[PBEsol] layered hexagonal (held flat) GaN with As on 8.33% of the anion sites, stress-free, Ga48N44As4 cell (remark: not checked against measurements): a-axis lattice parameter = 3.353 Å, lattice parameter c = 5.000 Å
[r²SCAN] Li (Fm-3m): a-axis length = 4.381 Å; vs experiment: a = 4.388 Å (γ, fcc, cold worked, below -201 C)
[r2SCAN+rVV10] Dy-doped rocksalt GaN with 8.33% of the cation sites substituted, zero pressure, one Ga44Dy4N48 SQS (remark: not checked against measurements): a-axis lattice parameter = 4.286 Å
[r²SCAN] random wurtzite Al0.667In0.333N alloy: a-axis lattice constant = 3.248 Å, lattice constant c = 5.233 Å, mean Al-N bond distance = 1.914 Å, mean In-N bond distance = 2.133 Å
[r²SCAN] (Mg, Hf) co-doped layered hexagonal Al0.67Sc0.33N with 2.08% Mg and 2.08% Hf on the cation sites, layers held flat, zero pressure, one Al30Sc16HfMgN48 SQS (remark: not checked against measurements): a-axis lattice parameter = 3.447 Å, lattice parameter c = 4.308 Å
[LDA] layered hexagonal (held flat) Ga0.75Sc0.25N with Gd on 4.17% of the cation sites, stress-free, one quasi-random Ga34Sc12Gd2N48 cell (remark: not checked against measurements): a-axis lattice parameter = 3.418 Å, lattice parameter c = 4.547 Å
[r2SCAN+rVV10] perovskite SrTiO3, (001) film at +0.5% biaxial strain, space group Ima2, pseudocubic axes a ≤ b (remark: not checked against measurements; its symmetry isn't settled): cell length a = 3.917 Å, unit-cell edge length b = 3.917 Å, c = 3.880 Å, cell volume divided by the number of formula units = 59.53 Å³, average inter-octahedral bond angle at the shared anions = 172.4 °
[PBEsol] perovskite SrTiO3 with 1 Nb for Ti and 1 N for O in 8 formula units, lowest arrangement found, stress-free, space group P1, pseudocubic axes a ≤ b ≤ c (remark: not checked against measurements): cell length a = 3.889 Å, unit-cell edge length b = 3.891 Å, c = 3.956 Å, cell volume divided by the number of formula units = 59.86 Å³, average inter-octahedral bond angle at the shared anions = 168.7 °, largest cell-angle deviation Δθ_max from 90° = 0.1 °
[LDA] In-doped rocksalt AlN with 8.33% of the cation sites substituted, zero pressure, one Al44In4N48 SQS (remark: not checked against measurements): a-axis lattice parameter = 4.075 Å
[r²SCAN] LaAuIn (P-62m): a-axis length = 7.835 Å, c = 4.308 Å; vs experiment: a = 7.727, c = 4.315 Å (Fe2P type, X-ray powder diffraction)
[PBEsol] wurtzite AlN with 2.08% Hf on the cation sublattice and 2.08% C on the anion sublattice, zero pressure, one Al47HfCN47 SQS (remark: not checked against measurements): a-axis lattice parameter = 3.131 Å, lattice parameter c = 4.974 Å
[r2SCAN+rVV10] zinc blende Al0.67Sc0.33N with In on 16.7% of the cation sites, stress-free, one quasi-random Al24Sc16In8N48 cell (remark: not checked against measurements): a-axis lattice parameter = 4.630 Å
[r²SCAN] In-substituted Al0.75Sc0.25N in the zinc blende structure, with an In cation site fraction of 8.33%, zero pressure, one Al32Sc12In4N48 SQS (remark: not checked against measurements): a-axis lattice parameter = 4.545 Å
[PBEsol] polar Pca2₁ orthorhombic Hf0.5Zr0.5O2, (111) film, -2% epitaxial strain, one Hf16Zr16O64 SQS supercell (remark: not checked against measurements): a-axis lattice parameter = 5.194 Å, cell parameter b = 5.001 Å, lattice parameter c = 5.025 Å
[HSE06] wurtzite Al0.75Sc0.25N doped with 2.08% In on the cation sites, zero pressure, one Al35Sc12InN48 SQS (remark: not checked against measurements): a-axis lattice parameter = 3.227 Å, lattice parameter c = 5.021 Å
[r²SCAN] polar orthorhombic (Pca21) Hf0.5Zr0.5O2 with Sc on 6.25% of the cation sites and compensating vacancies on 1.56% of the O sites, (001) film at -2% biaxial strain, one quasi-random Hf15Zr15Sc2O63 cell (remark: not checked against measurements): a-axis lattice parameter = 5.152 Å, cell parameter b = 4.950 Å, lattice parameter c = 5.154 Å
[PBEsol] wurtzite GaN doped with 8.33% B on the cation sites, (0001) film, -1% epitaxial strain, one Ga44B4N48 SQS supercell (remark: not checked against measurements): a-axis lattice parameter = 3.098 Å, lattice parameter c = 5.127 Å
[LDA] h-BN-like Al0.75Sc0.25N with 8.33% Gd substitution on the cation sublattice, layers constrained to be planar, zero pressure, one Al32Sc12Gd4N48 SQS (remark: not checked against measurements): a-axis lattice parameter = 3.437 Å, lattice parameter c = 4.306 Å
[PBEsol] elemental tantalum (Ta) (Im-3m), hydrostatic pressure fixed at 8 GPa: a-axis length = 3.241 Å; vs experiment: Ta (bcc, Im-3m) at ambient pressure: a = 3.29 Å (298 K)
[RPBE] copper (Cu) (Fm-3m), hydrostatic pressure fixed at 8 GPa: a-axis length = 3.605 Å; vs experiment: Cu (fcc, Fm-3m) at ambient pressure: a = 3.61 Å (298 K)
[LDA] polar orthorhombic (Pca21) Hf0.5Zr0.5O2 with Sn on 18.8% of the cation sites, stress-free, one quasi-random Hf13Zr13Sn6O64 cell (remark: not checked against measurements): a-axis lattice parameter = 5.214 Å, cell parameter b = 4.992 Å, lattice parameter c = 5.024 Å
[PBEsol] (Mg, La) co-substituted perovskite CaTiO3 (1 Mg on Ti sites and 2 La on Ca sites per 8 formula units), zero-stress geometry in P1, lowest-energy atomic arrangement found, axes chosen so that apc ≤ bpc ≤ cpc (remark: not checked against measurements): cell length a = 3.829 Å, unit-cell edge length b = 3.842 Å, c = 3.852 Å, cell volume divided by the number of formula units = 56.67 Å³
[r²SCAN] wurtzite GaN doped with 25% Yb on the cation sites, zero pressure, one Ga36Yb12N48 SQS (remark: not checked against measurements): a-axis lattice parameter = 3.328 Å, lattice parameter c = 5.261 Å
[r²SCAN] wurtzite GaN with B on 4.17% of the cation sites, (0001) film at +1% biaxial strain, one quasi-random Ga46B2N48 cell (remark: not checked against measurements): a-axis lattice parameter = 3.189 Å, lattice parameter c = 5.120 Å
[HSE06] wurtzite AlN with Zn on 6.25% of the cation sites and W on 2.08% of the cation sites, stress-free, one quasi-random Al44Zn3WN48 cell (remark: not checked against measurements): a-axis lattice parameter = 3.124 Å, lattice parameter c = 4.990 Å
[PBEsol] L12 ScIr3: a-axis length = 3.8963 Å
[PBEsol] wurtzite AlN with 16.7% In on the cation sublattice, the In atoms occupying only every other basal plane, relaxed lattice, Al40In8N48 simulation cell (remark: not checked against measurements): a-axis lattice parameter = 3.178 Å, lattice parameter c = 5.123 Å
[PBEsol] AlB2-type vanadium diboride (P6/mmm): a-axis length = 2.981 Å, c = 2.9865 Å; vs experiment: a = 2.998, c = 3.057 Å (AlB2 type)
[r²SCAN] NbAu2 (P6/mmm) (remark: the lattice has imaginary phonons at 295 K in one or more functionals): a-axis length = 4.6617 Å, c = 2.7433 Å; vs experiment: a = 4.61, c = 2.72 Å (diffraction)
[PBEsol] TiO2 in the rutile structure with Hf occupying 1 of the Ti sites in 16 formula units, stress-free, space group Fmm2, the ideal rutile cell's axes a ≤ b (remark: not checked against measurements): cell length a = 4.608 Å, unit-cell edge length b = 4.608 Å, c = 2.959 Å, cell volume divided by the number of formula units = 31.41 Å³, largest cell-angle deviation Δθ_max from 90° = 0.1 °
[LDA] wurtzite-type AlN with zinc substituted on 16.7% and hafnium on 16.7% of the cation sites, (0001) film, 0% epitaxial strain, one Al32Zn8Hf8N48 SQS supercell (remark: not checked against measurements): a-axis lattice parameter = 3.193 Å, lattice parameter c = 5.008 Å
[r2SCAN+rVV10] perovskite-type BaTiO3, coherent epitaxial (001) film on SrRuO3 substrate, space group P4mm, axes apc ≤ bpc (remark: not checked against measurements): cell length a = 3.910 Å, unit-cell edge length b = 3.910 Å, c = 4.158 Å, cell volume divided by the number of formula units = 63.56 Å³, average inter-octahedral bond angle at the shared anions = 172.8 °